Computed values

Formula & Space group & Case & experimental value & Method & Remark & Result \\
\hline
orthorhombic SnSi2O6 & C222, orthorhombic & +3% biaxial strain in the (001) plane & - & rigid-ion Morse (force field) & - & volume 17.1 Å³/atom \\
B2 ScCu & Pm-3m, cubic & - & - & SevenNet-0 (machine-learned potential) & - & bulk modulus 96 GPa \\
rhombohedral Ti6VC2N5 & R3m, rhombohedral & +1.5% biaxial strain in the (0001) plane & - & PET-OMat-S (machine-learned potential) & - & energy relative to the unstrained cell 6.692 meV/atom; mean in-plane stress, positive in tension 7.226 GPa \\
Al3PAs2 & P3m1 & - & - & revPBE+D3(BJ) & - & lowest optical phonon at the zone centre (negative if imaginary) 66.50 cm⁻¹ \\
cubic Co3O4 & - & +2.4% biaxial strain in the (111) plane & - & GGA-PBEsol & doubtful & energy relative to the unstrained cell 10.88 meV/atom \\
anti-NiAs-type NbN & - & started as NiAs type & NbN (phase not stated): formation enthalpy = -56.2 kcal/mol (298 K) & PET-MAD-S 1.6 (machine-learned potential) & - & formation energy -1.15 eV/atom \\
NaS & Fm-3m & - & NaS (P-62m): formation enthalpy = -48.1 kcal/mol (298 K) & PET-OMat-S (machine-learned potential) & - & formation energy -0.34 eV/atom \\
orthorhombic Ta2O5 & Pbam, orthorhombic & - & Ta2O5 (phase not stated): band gap = 4.0 eV (n-type) & B3LYP & - & calculated band gap 4.77 eV \\
monoclinic Al3As2Sb & Cm, monoclinic & - & - & SevenNet-l3i5 (machine-learned potential) & - & bulk modulus 60 GPa \\
orthorhombic Pb2O3 & Cmcm, orthorhombic & - & Pb2O3 (monoclinic, P21/c): density = 10.05 g/cm³ & rev-vdW-DF2 & - & lattice constant a 3.379 Å; lattice constant b 11.15 Å; lattice constant c 8.202 Å; density 9.935 g/cm³; mean distance to the nearest neighbour 2.265 Å \\
orthorhombic TaWRu2 & Pmmm, orthorhombic & - & - & MACE-MPA-0 (machine-learned potential) & - & volume 15.6 Å³/atom \\
trigonal Al2BP3 & P3m1, trigonal & - & - & GGA-PBEsol & - & formation energy -0.28 eV/atom \\
NbW2MoO8 & Cmmm & - & - & GGA-PBE & - & volume 11.5 Å³/atom \\
trigonal ordered InP0.5As0.5 & P3m1, trigonal & - & - & r2SCAN+rVV10 & - & mean electron effective mass 0.04 m_e \\
orthorhombic TiMo2ReS8 & Imm2, orthorhombic & - & - & GFN1-xTB (tight binding) & doubtful: it relaxed to a cell whose proportions differ from the given one's by over 8% & density of states within about 0.4 eV of the Fermi level 0.278 states/eV per atom \\
Al4PAs3 & Amm2 & - & - & GFN1-xTB (tight binding) & - & elastic Debye temperature 352.2 K \\
cubic MgO2 & - & -0.5% biaxial strain in the (110) plane & - & PET-MAD-S 1.6 (machine-learned potential) & - & energy relative to the unstrained cell 0.404 meV/atom; mean in-plane stress, positive in tension -1.391 GPa \\
trigonal ordered WSe1.5Te0.5 & P3m1, trigonal & -1% biaxial strain in the (0001) plane & - & PBE+D3(BJ) & - & mean electron effective mass 0.41 m_e \\
orthorhombic Zn5SSe3Te & Imm2, orthorhombic & - & - & Stillinger-Weber (force field) & - & shear modulus (Hill average) 31.51 GPa; Young's modulus (Hill average) 83.20 GPa; Poisson's ratio (Hill average) 0.320; longitudinal speed of sound in a polycrystal 4.821 km/s; transverse speed of sound in a polycrystal 2.480 km/s; elastic Debye temperature 288.9 K \\
monoclinic MnFe2 & C2/m, monoclinic & +2.4% uniaxial strain along [001] & - & MEAM (force field) & - & energy relative to the unstrained cell 2.355 meV/atom; uniaxial stress, positive in tension 2.409 GPa \\
rock-salt SrSe & Fm-3m & - & volume = 30.23 Å³/atom (diffraction) & GGA-PBE & - & volume 31.3 Å³/atom \\
tetragonal CeRu2Si2 & I4/mmm, tetragonal & - & - & GGA-PBEsol & - & net magnetic moment 0.05 μB/atom \\
hexagonal HgIn5 & P-6m2, hexagonal & - & - & LDA & - & calculated band gap 0.00 eV \\
hexagonal Pd4InGe & P-6m2, hexagonal & - & - & GGA-PBE & - & formation energy -0.42 eV/atom \\
cubic RbAu & Pm-3m, cubic & - & - & r2SCAN+rVV10 & - & shear modulus (Hill average) 10.14 GPa; Young's modulus (Hill average) 25.76 GPa; elastic constant C11 27.52 GPa; elastic constant C12 14.33 GPa; elastic constant C44 13.52 GPa \\
orthorhombic ZnSiN2 & - & -1.5% uniaxial strain along [100] & - & GGA-PBE & doubtful & hole mass (harmonic mean over directions) 1.223 m_e \\
hexagonal BeSc2P2S & P-6m2, hexagonal & at 1.5 GPa & - & r²SCAN & - & hole mass (harmonic mean over directions) 0.414 m_e \\
tetragonal Sr2TiMnO6 & P4/mmm, tetragonal & +1.6% biaxial strain in the (001) plane & - & GGA-PBEsol & not the ground state & net magnetic moment 0.30 μB/atom \\
rhombohedral CeO & R3m, rhombohedral & at 3 GPa & - & PBE+D3(BJ) & not the ground state & largest spin moment on one atom 0.676 μB \\
RhCo4Ni2 & R3m & +3% biaxial strain in the (0001) plane, other dimensions held & - & GGA-PBE & - & net magnetic moment 1.28 μB/atom \\
cubic HfCo2 & Fd-3m, cubic & at 9 GPa & - & r²SCAN & - & density of states within about 0.2 eV of the Fermi level 1.240 states/eV per atom \\
In5GaTe2Se4 & - & freestanding sheet, -1.5% biaxial strain in its plane & - & PET-OMat-S (machine-learned potential) & - & energy relative to the unstrained cell 3.248 meV/atom; mean in-plane stress, positive in tension -0.956 N/m \\